DFT results

C4H14I2CoN2O6 (P21/c) / r2SCAN / Hill shear modulus 5.91 GPa / E_VRH 15.02 GPa / max. atomic spin moment m_s 2.628 μ_B / Poisson's ratio from the Hill-averaged bulk and shear moduli 0.272 / isotropic aggregate V_P 2.824 km/s / polycrystalline shear wave velocity 1.581 km/s
CrCoFe6Pt2Ni6 (Cm) / PET-OMat-S (machine-learned potential) / Hill shear modulus 79.64 GPa / E_VRH 206.5 GPa / Poisson's ratio from the Hill-averaged bulk and shear moduli 0.297 / isotropic aggregate V_P 5.169 km/s / polycrystalline shear wave velocity 2.779 km/s / θ_D from elastic constants 403.9 K
Ba2AgIn4Al3 (P-4m2) / PET-OMat-S (machine-learned potential) / Hill shear modulus 10.08 GPa / E_VRH 27.97 GPa / elastic tensor component C11 63.28 GPa / elastic tensor component C12 21.73 GPa / elastic tensor component C13 34.49 GPa / elastic tensor component C33 67.22 GPa
Cu7Fe (I4/mmm) / EAM (force field) / Hill shear modulus 44.01 GPa / E_VRH 119.3 GPa / Poisson's ratio from the Hill-averaged bulk and shear moduli 0.355 / isotropic aggregate V_P 4.722 km/s / polycrystalline shear wave velocity 2.240 km/s / θ_D from elastic constants 329.1 K
PbS (I4/mmm) / r2SCAN+rVV10 / Hill shear modulus 32.82 GPa / E_VRH 83.36 GPa / Poisson's ratio from the Hill-averaged bulk and shear moduli 0.270 [expt.: PbS (Fm-3m): shear modulus = 31.9 GPa (295 K, Voigt-Reuss-Hill average of measured elastic constants), Poisson's ratio = 0.28 (300 K, ultrasonic pulse-echo); PbS (cubic, Fm-3m): Young's modulus = 84 GPa (polycrystal, 293 K, isotropic average from single-crystal data)]
Hg3Mg3SSe5 (P3m1) / PET-MAD-S 1.6 (machine-learned potential) / Hill shear modulus 15.91 GPa / E_VRH 42.97 GPa / elastic tensor component C11 70.03 GPa / elastic tensor component C12 39.51 GPa / elastic tensor component C13 33.66 GPa / elastic tensor component C33 77.96 GPa
Ni7Cu2 (C2/m) / MACE-MPA-0 (machine-learned potential) / Hill shear modulus 81.60 GPa / E_VRH 213.1 GPa / Poisson's ratio from the Hill-averaged bulk and shear moduli 0.306 / isotropic aggregate V_P 5.722 km/s / polycrystalline shear wave velocity 3.027 km/s / θ_D from elastic constants 451.0 K
Ag2CuAsSe4 (Ama2) / PET-MAD-S 1.6 (machine-learned potential) / Hill shear modulus 9.12 GPa / E_VRH 25.37 GPa / max. Γ phonon freq. (computed cell) 232.8 1/cm / total-energy difference E − E(ordered I-4) 69.70 meV/atom / Poisson's ratio from the Hill-averaged bulk and shear moduli 0.392 / isotropic aggregate V_P 2.957 km/s
V6RuPd (Pm-3) / MACE-MPA-0 (machine-learned potential) / Hill shear modulus 74.09 GPa / E_VRH 196.2 GPa / elastic tensor component C11 303.2 GPa / elastic tensor component C12 127.5 GPa / elastic tensor component C44 66.13 GPa / Poisson's ratio from the Hill-averaged bulk and shear moduli 0.324
FeCo3Pt3 (Cm) / MACE-MPA-0 (machine-learned potential) / Hill shear modulus 93.00 GPa / E_VRH 244.6 GPa / Poisson's ratio from the Hill-averaged bulk and shear moduli 0.315 / isotropic aggregate V_P 4.873 km/s / polycrystalline shear wave velocity 2.533 km/s / θ_D from elastic constants 355.4 K
SrB6 (Pm-3m) / r2SCAN / Hill shear modulus 119.5 GPa / E_VRH 284.5 GPa / elastic tensor component C11 432.7 GPa / elastic tensor component C12 13.07 GPa / elastic tensor component C44 80.52 GPa / Poisson's ratio from the Hill-averaged bulk and shear moduli 0.190
SrAg2S2 (I4/mmm) / r2SCAN / Hill shear modulus 17.55 GPa / E_VRH 48.30 GPa / elastic tensor component C11 110.8 GPa / elastic tensor component C12 45.34 GPa / elastic tensor component C13 39.28 GPa
PbV2O6 (P-31m) / MACE-MPA-0 (machine-learned potential) / Hill shear modulus 38.90 GPa / E_VRH 102.7 GPa / elastic tensor component C11 209.7 GPa / elastic tensor component C12 104.0 GPa / elastic tensor component C13 53.66 GPa / elastic tensor component C33 98.61 GPa
HfZr2S6 (C2/m) / MACE-MPA-0+D3(BJ) (machine-learned potential) / Hill shear modulus 24.81 GPa / E_VRH 63.50 GPa / Poisson's ratio from the Hill-averaged bulk and shear moduli 0.280
ScAlTa2O8 (P2) / MACE-MPA-0 (machine-learned potential) / Hill shear modulus 80.79 GPa / E_VRH 212.1 GPa / Poisson's ratio from the Hill-averaged bulk and shear moduli 0.313 / isotropic aggregate V_P 6.532 km/s / polycrystalline shear wave velocity 3.409 km/s / θ_D from elastic constants 507.8 K
Y2Co5As2 (P4/mmm) / PET-OMat-S (machine-learned potential) / Hill shear modulus 60.88 GPa / E_VRH 156.1 GPa / elastic tensor component C11 204.1 GPa / elastic tensor component C12 58.32 GPa / elastic tensor component C13 91.51 GPa / elastic tensor component C33 183.6 GPa
Zn4MnSe4Te (I-4), in the Cd4MnSe4Te lattice / r2SCAN / Hill shear modulus 20.91 GPa / E_VRH 48.48 GPa / elastic tensor component C11 48.76 GPa / elastic tensor component C12 9.81 GPa / elastic tensor component C13 12.63 GPa / elastic tensor component C33 45.58 GPa
Ca8Te3SeH8 (C2/m) / PET-OMat-S (machine-learned potential) / Hill shear modulus 34.49 GPa / E_VRH 82.03 GPa / Poisson's ratio from the Hill-averaged bulk and shear moduli 0.189 / isotropic aggregate V_P 5.043 km/s / polycrystalline shear wave velocity 3.122 km/s / θ_D from elastic constants 387.2 K
Ag2InGaS4 (I-42m) / r2SCAN / Hill shear modulus 18.31 GPa / E_VRH 50.19 GPa / elastic tensor component C11 76.50 GPa / elastic tensor component C12 59.24 GPa / elastic tensor component C13 55.61 GPa
Ta5TiSi8 (Amm2) / PET-OMAD-S (machine-learned potential) / Hill shear modulus 87.53 GPa / E_VRH 223.8 GPa / Poisson's ratio from the Hill-averaged bulk and shear moduli 0.278 / isotropic aggregate V_P 5.518 km/s / polycrystalline shear wave velocity 3.059 km/s / θ_D from elastic constants 412.0 K
NbTi3P2 (I4mm) / PET-OMat-S (machine-learned potential) / Hill shear modulus 89.52 GPa / E_VRH 226.6 GPa / elastic tensor component C11 250.4 GPa / elastic tensor component C12 114.6 GPa / elastic tensor component C13 101.0 GPa / elastic tensor component C33 323.2 GPa
AuCuS (Cmcm) / PBEsol / Hill shear modulus 21.64 GPa / E_VRH 58.78 GPa / Poisson's ratio from the Hill-averaged bulk and shear moduli 0.358 / isotropic aggregate V_P 3.288 km/s / polycrystalline shear wave velocity 1.546 km/s / θ_D from elastic constants 198.1 K
In8As7Sb (P-4m2) / r2SCAN / Hill shear modulus 26.94 GPa / E_VRH 69.41 GPa / elastic tensor component C11 95.82 GPa / elastic tensor component C12 25.64 GPa / elastic tensor component C13 42.72 GPa / elastic tensor component C33 77.71 GPa
C4H12Br4FeN (F-43m) / SevenNet-l3i5+D3(BJ) (machine-learned potential) / Hill shear modulus 4.44 GPa / E_VRH 11.32 GPa / elastic tensor component C11 14.28 GPa / elastic tensor component C12 5.44 GPa / elastic tensor component C44 4.45 GPa / Poisson's ratio from the Hill-averaged bulk and shear moduli 0.275